AlP in R-3m, no. 166, with the lattice vectors of GaP by HSE06@PBE => theoretical band gap 1.19 eV [measured: unstrained AlP (F-43m): band gap 2.42 eV (298 K)]
NbPb2ScO6 in Amm2, no. 38, biaxially strained by -1.5% in the (100) plane by GGA-PBE => volume 14.1 Å³/atom
Pt9Fe2Mn in P4/mmm, no. 123 by MACE-MPA-0 (machine-learned potential) => formation energy -0.26 eV/atom
Al2NP in Pmn2_1, no. 31 by PBE+D3(BJ) => volume 14.5 Å³/atom
AuSn3 in Fm-3m by GGA-PBE => density of states within about 0.2 eV of the Fermi level 0.474 states/eV per atom
V2ZrHfSi2Ge2 in Pmm2, no. 25, under uniaxial strain of -2.25% in the [001] direction, other dimensions fixed by GGA-PBEsol (remark: doubtful) => energy relative to the unstrained cell 3.928 meV/atom
Al5Ag2Ni in Pmm2, no. 25 by GGA-PBEsol => longest distance from Ag to its first shell of neighbours 2.988 Å
Sb2Te3, isolated sheet by GGA-PBEsol (remark: without LO-TO splitting) => highest zone-center phonon 176 cm-1
PdCo in P-6m2, no. 187, uniaxial [0001] strain of +1.5% by EAM (force field) (remark: without LO-TO splitting) => highest zone-center phonon 250 cm-1
Ba2Hf2O5S in I4/mmm, -2.25% uniaxial strain along [110] by HSE06@PBE => theoretical smallest direct gap 3.330 eV
AlGa2P3 in I-4m2, no. 119, biaxially strained by -0.75% in the (001) plane by MACE-MPA-0 (machine-learned potential) => volume 20.7 Å³/atom
Ga3AsSb2 in Imm2, no. 44 by GGA-PBE => lowest optical phonon at the zone centre (negative if imaginary) 53.76 cm⁻¹
Al2Ga3InP2As4 in P1, no. 1 by GGA-PBE => electron effective mass 0.08 m_e
LiCu2Ni in P4/mmm, no. 123, with the lattice vectors of NiCu2Zn by GGA-PBEsol => density of states within about 0.2 eV of the Fermi level 0.461 states/eV per atom, mean Fermi velocity 5.026 10⁵ m/s, largest spin moment on one atom 0.000 μB
14H-SiC in P3m1, -0.8% biaxial strain in the (0001) plane by Tersoff (force field) => volume 9.9 Å³/atom [measured: unstrained SiC (P3m1): volume 10.35 Å³/atom (diffraction)]
ZrSiC2 in P3m1, no. 156 by GGA-PBEsol (remark: doubtful) => electron effective mass 0.82 m_e
zinc-blende GaSb in F-43m, +3% uniaxial strain along [001] by GGA-PBE => energy relative to the unstrained cell 4.377 meV/atom, uniaxial stress, positive in tension 1.690 GPa
Sb4Se3SI4 in Pm, no. 6 by PBE+D3(BJ) => lattice constant a 8.587 Å, lattice constant b 4.096 Å, lattice constant c 10.32 Å, density 5.779 g/cm³, mean distance to the nearest neighbour 2.792 Å, β of the conventional cell 90.40 °
Ga2LiNaSe4 in C222_1, no. 20, uniaxial [010] strain of +0.5% by GGA-PBEsol => longest distance from Li to its first shell of neighbours 2.641 Å, mean transverse strain -0.118 %
L12 Pt3Ni by GGA-PBEsol (remark: doubtful) => magnetic moment 0.31 μB/atom
AlGa2InO6 in Cm, no. 8 by HSE06@PBE => theoretical band gap 3.27 eV
Li3Pt in Fm-3m by rSCAN => density of states within about 0.2 eV of the Fermi level 0.292 states/eV per atom, mean Fermi velocity 6.837 10⁵ m/s
MoTe2, isolated sheet, both in-plane lattice constants changed by -0.5% by DFT-LDA => theoretical band gap 1.10 eV
MgHg4SeTe4 in I-4, no. 82, uniaxial [110] strain of +1.5% by GGA-PBE => volume 35.1 Å³/atom